Computed values

| Compound | Space group | System | Functional | Remark | Result | experimental value |
|---|---|---|---|---|---|---|
| tetragonal LaNi2P2 | I4/mmm | +2% isotropic strain within the (001) plane | PBEsol+DMFT | - | calculated band gap 0.00 eV | unstrained LaNi2P2 (I4/mmm): band gap = 0 eV (a metal, no gap) |
| orthorhombic Al2PSbO8 | Cmmm | - | r²SCAN | - | lowest optical phonon at the zone centre (negative if imaginary) 180.2 cm⁻¹; mean electronic relative permittivity 3.530; long-wavelength refractive index (mean over directions) 1.879 | - |
| Mg2AgZn2Hg | C2/m | +1.5% biaxial strain in the (001) plane | HSE | doubtful | energy relative to the unstrained cell 3.673 meV/atom | - |
| 3C-silicon carbide | F-43m | under biaxial strain of +4.5% in the (111) plane, other dimensions fixed | r²SCAN | - | mean distance to the nearest neighbour 1.900 Å; shortest distance from Si to its first shell of neighbours 1.900 Å; longest distance from Si to its first shell of neighbours 1.958 Å | - |
| tetragonal VNi2Ag | P4/mmm | - | HISS | - | lowest optical phonon at the zone centre (negative if imaginary) 97.41 cm⁻¹ | - |
| MoPt3 | I4/mmm | - | HSE | - | density of states within about 0.2 eV of the Fermi level 0.535 states/eV per atom; mean Fermi velocity 5.890 10⁵ m/s | - |
| KLiBe2P2 | P-3m1 | - | r²SCAN | - | mean electron effective mass 0.55 electron masses | - |
| SrO2 | Immm | - | HSE | - | longest distance from O to its first shell of neighbours 1.480 Å | - |